Computed values

formula & space group & case & experiment & theory & remark & calculated band gap [eV] \\
\hline
tausonite (TiSrO$_3$) & - & biaxial ε$_∥$ = -1%, (001) plane & unstrained TiSrO3 (Pm-3m): band gap = 3.1 eV (powder, diffuse reflectance) & HSE & - & 3.2 \\
orthorhombic GeTiO$_3$ & Amm2 & - & - & r²SCAN & - & 2.1 \\
Na2ZnPbO4 & I-4m2 & at 3 GPa & - & HSE03 & - & 2.0 \\
hexagonal SnLa$_2$N$_2$S$_2$ & P$\bar{6}$m2 & - & - & HSE & doubtful: the step to a band edge, which was taken from another method's bands, may not hold here & 0.0 \\
Ta2O5 & Pmm2 & - & Ta2O5 (phase not stated): band gap = 4.2 eV (300 K) & GGA-PBEsol & - & 1.8 \\
monoclinic Ge$_3$N$_2$P$_2$ & Pm & biaxial ε$_∥$ = -1%, (001) plane & - & GGA-PBE & - & 0.0 \\
orthorhombic ZrAu$_2$SrSe$_4$ & Imm2 & - & - & MS2 & - & 0.0 \\
MgZnSe2 & P3m1 & - & - & PBE0@PBE & - & 3.4 \\
trigonal AlGaBN$_3$ & P3m1 & - & - & GGA-PBE & - & 3.0 \\
In2GaSb3 & Cm & - & - & HSEsol & doubtful: the step to a band edge, which was taken from another method's bands, may not hold here & 0.0 \\
tetragonal Hf$_2$Ba$_3$O$_7$ & I4/mmm & at 1.5 gigapascals & - & r2SCAN+rVV10 & - & 4.1 \\
CaMg2Bi2 & P-3m1 & -3% uniaxial strain along [11-20] & - & GW (G0W0 from PBEsol) & - & 1.1 \\
cubic CuInRbKCl$_6$ & F$\bar{4}$3m & - & - & r²SCAN & doubtful: the gap is so narrow that the bands may be crossed or inverted & 0.1 \\
monoclinic SnGe$_3$Se$_4$ & Pm & -2.4% strain applied along the [010] axis & - & HSE & - & 1.0 \\
orthorhombic TaBiPb$_2$O$_6$ & Pmm2 & - & - & HSE06@PBE & - & 2.3 \\
BaSrTi2O6 & P4/mmm & - & Ba0.5Sr0.5TiO3 (alloy, Pm-3m): optical gap = 3.2 eV (film, spin-coated at 8000 rpm on Si, annealed at 850 C, Tauc plot from reflectance) & DFT-LDA & - & 1.7 \\
Ge5SnN8 & I-4 & - & - & GLLB-SC & - & 2.7 \\
tetragonal NbTaSe$_8$ & P422 & ε$_{biax}$ = +2.4% in the (001) plane, all other strains zero & - & GGA-PBE & - & 0.0 \\
cubic TaSrSbO$_6$ & F$\bar{4}$3m & - & - & r²SCAN & - & 3.5 \\
ZnSnO2 & Imma & - & - & GGA-PBE & - & 1.5 \\
tetragonal Ba$_2$Na$_2$H$_3$F$_3$ & P$\bar{4}$m2 & - & - & PBEsol+D3(BJ) & - & 3.4 \\
hexagonal InAuGd & P$\bar{6}$2m & [11$\bar{2}$0], [0001] shear strain component = +4.5% & - & GGA-PBEsol & - & 0.0 \\
KLaHfPbO6 & F-43m & - & - & HSEsol & - & 4.3 \\
sinoite (Si$_2$N$_2$O) & - & -1% strain applied along the [100] axis & - & GGA-PBE & - & 5.0 \\